First-principles data

## thiogallate-type CdAl2Se4
DFT (r2SCAN) results
total magnetic moment per atom: 0.00 μB per atom

## TaNb2WS8 [Cm, no. 8]
r2SCAN+rVV10 results
total magnetic moment per atom: 0.08 μB per atom

## Fe3Si [P63/mmc]
DFT (r2SCAN) results
total magnetic moment per atom: 1.79 μB per atom
experiment: Fe3Si (Fm-3m): saturation moment per atom 1.2 μB (saturation magnetization)

## ThNbSCl7 [P-1, no. 2]
r2SCAN+rVV10 results
total magnetic moment per atom: 0.00 μB per atom

## AgVO3 [Cmme, no. 67]
DFT-PBE results
total magnetic moment per atom: 0.00 μB per atom

## MgWO2(O2)2 [C2]
DFT (r2SCAN) results
total magnetic moment per atom: 0.00 μB per atom

## Lu2MnPt2 [P4/mbm]
DFT (r2SCAN) results
total magnetic moment per atom: 0.00 μB per atom

## LaNiSn3 [Pm-3m, no. 221]
DFT (r2SCAN) results
total magnetic moment per atom: 0.00 μB per atom

## Na5FeS4 [P21/m, no. 11]
r2SCAN+rVV10 results
total magnetic moment per atom: 0.00 μB per atom

## CsLiSnAs2 [I-4m2, no. 119]
r2SCAN+rVV10 results
total magnetic moment per atom: 0.00 μB per atom

## ErNiO3 [P21/c]
r2SCAN+U results
remark: 4f moments left out
total magnetic moment per atom: 0.20 μB per atom

## Li2BeF4 [P63]
DFT (r2SCAN) results
total magnetic moment per atom: 0.00 μB per atom

## C40 VSi2 [P6422, no. 181]
DFT (r2SCAN) results
remark: the magnetic order is undecided
total magnetic moment per atom: 0.06 μB per atom

## Li3BeF5 [P21, no. 4]
DFT (r2SCAN) results
total magnetic moment per atom: 0.00 μB per atom

## PdPt2Cl6 [P21/c, no. 14]
r2SCAN+rVV10 results
total magnetic moment per atom: 0.00 μB per atom

## Cs2TeO4 [Pnma]
r2SCAN+rVV10 results
total magnetic moment per atom: 0.00 μB per atom

## beta-BaZn2As2
DFT (r2SCAN) results
total magnetic moment per atom: 0.00 μB per atom

## CaFe2Ni3 [P6/mmm, no. 191]
DFT (r2SCAN) results
total magnetic moment per atom: 1.26 μB per atom

## MgBe3Si4N8 [P21, no. 4]
DFT (r2SCAN) results
total magnetic moment per atom: 0.00 μB per atom

## Cs2NaAlBi2 [Ibam]
r2SCAN+rVV10 results
total magnetic moment per atom: 0.00 μB per atom

## RbMn2Be2P3 [P4mm, no. 99]
r2SCAN+rVV10 results
total magnetic moment per atom: 0.00 μB per atom

## Tc2FeBe3 [P63/mmc]
DFT (r2SCAN) results
total magnetic moment per atom: 0.00 μB per atom

## Rb2MgCrF6 [I4/mmm, no. 139]
r2SCAN+U results
remark: the magnetic order is undecided
total magnetic moment per atom: 0.40 μB per atom

## LaIrSi [I41md, no. 109]
DFT-PBE results
total magnetic moment per atom: 0.00 μB per atom

## hexagonal K3Bi [P63/mmc]
r2SCAN+rVV10 results
total magnetic moment per atom: 0.00 μB per atom

## MnRhSn4 [I422, no. 97]
DFT (r2SCAN) results
total magnetic moment per atom: 0.00 μB per atom

## RaBa3Ta2O9 [P321, no. 150]
DFT (r2SCAN) results
total magnetic moment per atom: 0.00 μB per atom

## LaF3 [P63/mmc, no. 194]
r2SCAN+rVV10 results
total magnetic moment per atom: 0.00 μB per atom

## Ta2NbB4 [Immm]
DFT-PBE results
total magnetic moment per atom: 0.00 μB per atom

## Rb5AuBi2 [C2/m, no. 12]
DFT (r2SCAN) results
total magnetic moment per atom: 0.00 μB per atom

## LiPt3O4 [Pm-3n, no. 223]
DFT-PBE results
total magnetic moment per atom: 0.00 μB per atom

## TlAg4CuSe3 [C2/m, no. 12]
DFT (r2SCAN) results
total magnetic moment per atom: 0.00 μB per atom